First-principles data

SrAgP (P6$_{3}$/mmc, No. 194), Cs$_\text{Sr}$, 1 out of 18 / MGGAC / theoretical widest DOS gap near the Fermi level E$_{F}$: 0.814 eV / theoretical electronic gap between occupied and empty levels: 0.000 eV
CsGeBrI2 (P1), Cl substituting for I, 1 in 14 / r²SCAN+D3(BJ) / theoretical widest DOS gap near the Fermi level E$_{F}$: 1.030 eV / theoretical electronic gap between occupied and empty levels: 1.030 eV
Al4NP3 (Amm2), neutral N vacancy, 32-atom cell / HSE06 / theoretical widest DOS gap near the Fermi level E$_{F}$: 0.852 eV / theoretical electronic gap between occupied and empty levels: 0.000 eV
As$_{2}$Se$_{5}$ (Fdd2, No. 43), P$_\text{As}$, 1 out of 12 / r2SCAN (remark: doubtful: the cells may differ in a second way, such as a distortion that only some of them made, so their differences needn't come from the stated change) / theoretical widest DOS gap near the Fermi level E$_{F}$: 1.902 eV / theoretical electronic gap between occupied and empty levels: 1.902 eV
GdS$_{2}$ (P2$_{1}$/c, No. 14) / MVS / theoretical widest DOS gap near the Fermi level E$_{F}$: 0.308 eV / theoretical electronic gap between occupied and empty levels: 0.308 eV
zinc-blende BeSe, Pt$_\text{Be}$, 1 out of 27 / HSE06 / theoretical widest DOS gap near the Fermi level E$_{F}$: 1.516 eV / net μ$_{spin}$ per cell: 2 μB / highest spin magnetic moment among all atomic sites: 0.860 μB [measured: undoped BeSe (adamantine, F-43m): band gap = 4.3 eV (300 K)]
BaCoS$_{2}$O$_{8}$ (R$\bar{3}$, No. 148), neutral V$_\text{Co}$, 48-atom simulation cell / PBEsol / theoretical widest DOS gap near the Fermi level E$_{F}$: 1.220 eV / theoretical electronic gap between occupied and empty levels: 0.000 eV
ScGeNbO$_{6}$ (P4$_{2}$nm, No. 102) / optB88-vdW / theoretical widest DOS gap near the Fermi level E$_{F}$: 2.150 eV / theoretical electronic gap between occupied and empty levels: 2.150 eV
MgSn$_{2}$O$_{3}$ (Pmmn, No. 59), neutral V$_\text{O}$ (2-fold site), 24-atom simulation cell / r²SCAN+D3(BJ) / theoretical widest DOS gap near the Fermi level E$_{F}$: 0.510 eV / theoretical electronic gap between occupied and empty levels: 0.000 eV
Cd$_{3}$ZnSe$_{3}$Te (Pm, No. 6) / r2SCAN / theoretical widest DOS gap near the Fermi level E$_{F}$: 1.143 eV / theoretical electronic gap between occupied and empty levels: 1.143 eV
CdS (P1, No. 1), neutral V$_\text{S}$ (site 2 of 6), 36-atom simulation cell / HSE06 / theoretical widest DOS gap near the Fermi level E$_{F}$: 2.305 eV / theoretical electronic gap between occupied and empty levels: 2.305 eV [measured: undoped CdS (P63mc): band gap = 2.58 eV (at 1.3 K)]
ordered GaP$_{0.75}$As$_{0.25}$ (R3m, No. 160) / HSE06 / theoretical widest DOS gap near the Fermi level E$_{F}$: 2.025 eV / theoretical electronic gap between occupied and empty levels: 2.025 eV [measured: GaP0.75As0.25 (alloy, F-43m): band gap = 2.12 eV (300 K, indirect, single-crystal epitaxial film, optical measurement)]
SbSeCl, N$_\text{Se}$ in a sheet, 1 out of 10 / HISS / theoretical widest DOS gap near the Fermi level E$_{F}$: 1.785 eV / highest spin magnetic moment among all atomic sites: 0.089 μB
MgZnGa2Al2O8 (Imm2), neutral H interstitial, 28-atom cell / PBEsol (remark: doubtful) / theoretical widest DOS gap near the Fermi level E$_{F}$: 1.012 eV
PbCd$_{4}$S$_{3}$Se$_{2}$ (C2/m, No. 12) / AM05 / theoretical widest DOS gap near the Fermi level E$_{F}$: 0.309 eV / theoretical electronic gap between occupied and empty levels: 0.309 eV
GaAl3P2As2 (R3m), neutral P vacancy (next to 3 Al and 1 Ga), 32-atom cell / HSE06 / theoretical widest DOS gap near the Fermi level E$_{F}$: 0.974 eV / theoretical electronic gap between occupied and empty levels: 0.000 eV